[r²SCAN] Sn2SbTe2 (I4/m): heat of formation = -0.15 eV atom⁻¹
[HSE] WO3 (Cc): magnetic moment = 0.00 μB per atom
[r2SCAN+rVV10] NaNb2S4 (Pmm2): magnetic moment = 0.00 μB per atom
[a learned potential, which relaxed it where DFT didn't] ScTi2Be2P2 (R-3m): relaxed volume (MLIP only) = 14.15 Å³ per atom, ML-potential formation energy at its own relaxed geometry = -0.884 eV atom⁻¹, energy above the hull after geometry optimization with a machine-learning force field alone = 99 meV atom⁻¹
[r2SCAN+rVV10, averaged at 300 K] LiBa2AgAs2 (P-6m2): average effective mass of holes = 0.28 m_0
[r2SCAN+rVV10] CsAsO2 (Cc): heat of formation = -1.61 eV atom⁻¹
[HSE] Li5AgAs2 (I-42d): theoretical energy gap = 1.56 eV
[r2SCAN+D4] PtAuSbTe3 (P3m1): ρ = 9.91 g cm⁻³, energy relative to competing phases = 57 meV atom⁻¹, Fermi-level density of states = 0.41 per eV per atom
[r2SCAN+D4] AgAlS2 (Ibam): average volume per atom = 20.7 Å³ per atom [expt.: AgAlS2 (P3m1): volume = 18.14 Å³/atom (diffraction)]
[GGA-PBE] CaZr2TaP4 (R-3m): heat of formation = -1.13 eV atom⁻¹
[r2SCAN+rVV10] CuAlSn2P4 (I-42m): heat of formation = -0.27 eV atom⁻¹
[r2SCAN+D4] CdGeCl4 (P3m1): theoretical E_g (direct) = 3.29 eV
[r2SCAN+rVV10] TlInS2 (Fd-3m) (remark: without LO-TO splitting): highest phonon wavenumber at q = 0 (without LO–TO splitting) = 278 cm⁻¹
[phonons alone in PBEsol, at 300 K] RhZn2 (Cmcm): electron mean free path λ (300 K) = 22.0 nm
[r2SCAN+rVV10] Ag2Te3 (Fdd2): average volume per atom = 29.9 Å³ per atom
[HSE] BiGeO2(AsO4) (P1): theoretical E_g (direct) = 5.17 eV, ρ = 5.29 g cm⁻³, energy relative to competing phases = 88 meV atom⁻¹
[r²SCAN] LiNiO2 (C2/m): heat of formation = -1.55 eV atom⁻¹ [expt.: LiNiO2 (R-3m): formation enthalpy = -593.2 kJ/mol (powder, 298 K, high-temperature oxide melt drop solution calorimetry)]
[HSE] CsK2BiF6 (Cmmm): average volume per atom = 19.3 Å³ per atom
[r²SCAN] double perovskite Ba2DyMoO6: average volume per atom = 14.8 Å³ per atom
[HSE06+D3] LuOI (P4/nmm): magnetic moment = 0.00 μB per atom
[r²SCAN] HgICl (I2_12_12_1): minimum vertical gap E_g,dir of the model's initial r²SCAN bands = 2.09 eV
[r²SCAN] Zr11Ga5 (Amm2): magnetic moment = 0.05 μB per atom
[r²SCAN] RhReAs2Te2 (P2_1): ρ = 9.38 g cm⁻³, energy relative to competing phases = 41 meV atom⁻¹, cohesive energy E_c = 4.21 eV atom⁻¹
[PET-OMAD, Reuss's bound at 300 K, on a structure that the potential relaxed and DFT didn't] NaHgBi (P63mc): K_R (300 K, MLIP) = 26.9 GPa
[r²SCAN] Dy3CuSnSe7 (P6_3): heat of formation = -1.48 eV atom⁻¹
[HSE] B3AsSe6 (P31m): theoretical E_g (direct) = 1.60 eV
[r2SCAN, of the electrons alone, at long wavelengths] Sm4O4Se3 (Amm2): index of refraction (n) = 2.738, double refraction = 1.265
[r²SCAN] SrRu2P2 (I4/mmm), wavelength: 633, thickness: 10: minimum plasma energy over polarizations = 3.38 eV, spectral reflectance at 633 nm = 45 %, −Re(ε)/Im(ε) at a wavelength of 633 nm = 0.00, L* value = 69, a* = 7, color coordinate b* = -4
[r²SCAN] Ba2GaSbO6 (Fm-3m): theoretical Kane energy parameter of the lowest vertical band-to-band transition = 0.00 eV
[r2SCAN+rVV10] HfOS (P4/nmm): largest principal effective mass of holes = 1.21 m_0, energy separation to the next band at the valence band maximum = 0.00 eV, smallest vertical gap to the next band up among states near the conduction band edge = 1.15 eV, minimum VB1–VB2 splitting over states near the VBM = 0.00 eV, absolute CBM offset between spin channels = 0.00 eV, abs(E_v↑ − E_v↓) = 0.00 eV
[r²SCAN] NaOCN (R3m): magnetic moment = 0.00 μB per atom
[GGA-PBEsol] RuSn2 (I4/mcm): intrinsic coherence length ξ_0 = 300 nm, product λ⟨ω²⟩ of EPC constant and mean square phonon frequency = 101 meV², relative width of the superconducting gap distribution on the Fermi surface = 119 %, London penetration depth λ_L in the clean limit = 46 nm, logarithmically averaged phonon energy ħω_log = 10.6 meV